| Crystal | Space group | Functional | Spin-only magnetisation [T] | lab value |
|---|---|---|---|---|
| Cs₂KFeF₆ double perovskite | - | r2SCAN with spin–orbit coupling | 0.32 | - |
| NiMnS₃ | R3̄ | r2SCAN with spin–orbit coupling | 0.15 | - |
| TiFe₄Au | F4̄3m | r2SCAN with spin–orbit coupling | 1.30 | - |
| Fe3Ni2Pd | Cmmm | r2SCAN with spin–orbit coupling | 1.69 | - |
| GdGaF₆ | R3̄ | r2SCAN with spin–orbit coupling | 0.67 | - |
| Fe₁₀Al₆B | P3̄1m | r2SCAN with spin–orbit coupling | 1.30 | - |
| GdScCCl₂ | P3m1 | r2SCAN with spin–orbit coupling | 0.81 | - |
| ZrCo₄Ga | F4̄3m | r2SCAN with spin–orbit coupling | 0.94 | - |
| Mg₆CrS₈ | Fm3̄m | r2SCAN with spin–orbit coupling | 0.10 | - |
| L21 Cu₂MnSn | - | r2SCAN with spin–orbit coupling | 0.80 | saturation moment per atom = 1.02 μB |
| V3Ir4Al8 | Pm-3m | r2SCAN with spin–orbit coupling | 0.40 | - |
| CrRhAl₂ | Fm3̄m | r2SCAN with spin–orbit coupling | 0.69 | - |
| MnPd2As | Fm-3m | r2SCAN with spin–orbit coupling | 0.82 | - |
| Zr₆CoZn | I4/mmm | r2SCAN with spin–orbit coupling | 0.08 | - |
| FeZn₇ | Fm3̄m | r2SCAN with spin–orbit coupling | 0.25 | - |
| SrMgNi₄ | F4̄3m | r2SCAN with spin–orbit coupling | 0.19 | - |
| ScFe₂Si₂ | I4/mmm | r2SCAN with spin–orbit coupling | 0.79 | - |
| VFe₁₄Ga | Cmmm | r2SCAN with spin–orbit coupling | 2.07 | - |
| spinel CuCr₂Se₄ | - | r2SCAN with spin–orbit coupling | 0.44 | saturation moment per atom = 0.68 μB (5 K, magnetometry) |
| Zr₂Mn₂In | Cmmm | r2SCAN with spin–orbit coupling | 0.91 | - |
| Sc₂MnCo₂ | Immm | r2SCAN with spin–orbit coupling | 0.60 | - |
| CuBeCr₄Se₈ | F4̄3m | r2SCAN with spin–orbit coupling | 0.48 | - |
| YPaV₂O₈ | I4̄m2 | r2SCAN with spin–orbit coupling | 0.14 | - |
| FeSn₂ | C2/m | r2SCAN with spin–orbit coupling | 0.42 | - |